Computed values

We ran G0W0@r²SCAN on orthorhombic cesium lead chloride in Pnma, orthorhombic (start: r²SCAN) and found that its least direct gap by G0W0 from r2SCAN is 4.34 eV and its excess of the least direct gap over the band gap by G0W0 from r2SCAN is 0.00 eV.
When LuHf2TaO8 in P1, triclinic is calculated with G0W0@r²SCAN, the least direct gap by G0W0 from r2SCAN is 5.72 eV and the excess of the least direct gap over the band gap by G0W0 from r2SCAN is 0.10 eV.
We ran G0W0@r²SCAN on Dy2OS2 in P2_1/c, monoclinic (remark: 4f levels left out) and found that its least direct gap by G0W0 from r2SCAN is 4.22 eV and its excess of the least direct gap over the band gap by G0W0 from r2SCAN is 0.10 eV.
When LiAlS2 (lithium aluminum disulfide) in Pna2_1, orthorhombic (start: r²SCAN) is calculated with G0W0@r²SCAN, the least direct gap by G0W0 from r2SCAN is 6.35 eV and the excess of the least direct gap over the band gap by G0W0 from r2SCAN is 0.05 eV.
We ran G0W0@r²SCAN on cubic double perovskite barium magnesium tungstate and found that its least direct gap by G0W0 from r2SCAN is 4.84 eV and its excess of the least direct gap over the band gap by G0W0 from r2SCAN is 0.06 eV.
When BPS4 in I-4 (start: r²SCAN) is calculated with G0W0@r²SCAN, the least direct gap by G0W0 from r2SCAN is 3.83 eV and the excess of the least direct gap over the band gap by G0W0 from r2SCAN is 0.00 eV. When BPS4 (alloy, Ibam) is measured, the band gap is 3.3 eV (UV-vis-NIR spectroscopy).
When akimotoite (MgSiO3) in R-3 is calculated with G0W0@r²SCAN, the least direct gap by G0W0 from r2SCAN is 9.81 eV and the excess of the least direct gap over the band gap by G0W0 from r2SCAN is 0.11 eV. In the lab, MgSiO3 (enstatite, Pbca) shows a band gap of 8.8 eV (300 K, normal-incidence specular reflectance).
We ran G0W0@r²SCAN on cubic strontium zirconate in Pm-3m, cubic and found that its least direct gap by G0W0 from r2SCAN is 5.90 eV and its excess of the least direct gap over the band gap by G0W0 from r2SCAN is 0.41 eV.
When Ac2TiSeS4 in P21 (start: r²SCAN) is calculated with G0W0@r²SCAN, the least direct gap by G0W0 from r2SCAN is 1.08 eV and the excess of the least direct gap over the band gap by G0W0 from r2SCAN is 0.00 eV.
We ran G0W0@r²SCAN on BaLa2S4 in Cmcm (start: r²SCAN) and found that its least direct gap by G0W0 from r2SCAN is 3.04 eV and its excess of the least direct gap over the band gap by G0W0 from r2SCAN is 0.13 eV.
When BaLu2MgO5 in Immm is calculated with G0W0@r²SCAN, the least direct gap by G0W0 from r2SCAN is 4.94 eV and the excess of the least direct gap over the band gap by G0W0 from r2SCAN is 0.00 eV.
We ran G0W0@r²SCAN on AlP3O9 (aluminum metaphosphate) in C2/c, monoclinic (start: r²SCAN) and found that its least direct gap by G0W0 from r2SCAN is 9.87 eV and its excess of the least direct gap over the band gap by G0W0 from r2SCAN is 0.19 eV.
We ran G0W0@r²SCAN on RbSbF6 (rubidium hexafluoroantimonate) in R-3, rhombohedral and found that its least direct gap by G0W0 from r2SCAN is 10.55 eV and its excess of the least direct gap over the band gap by G0W0 from r2SCAN is 0.09 eV.
When LuOI (lutetium oxyiodide) in Pmmn, orthorhombic is calculated with G0W0@r²SCAN, the least direct gap by G0W0 from r2SCAN is 5.67 eV and the excess of the least direct gap over the band gap by G0W0 from r2SCAN is 0.24 eV.
We ran G0W0@r²SCAN on Pb7Th3Si6O25 in P3, trigonal (start: r²SCAN) and found that its least direct gap by G0W0 from r2SCAN is 4.63 eV and its excess of the least direct gap over the band gap by G0W0 from r2SCAN is 0.11 eV.
We ran G0W0@r²SCAN on δ′-strontium metasilicate and found that its least direct gap by G0W0 from r2SCAN is 7.86 eV and its excess of the least direct gap over the band gap by G0W0 from r2SCAN is 0.01 eV.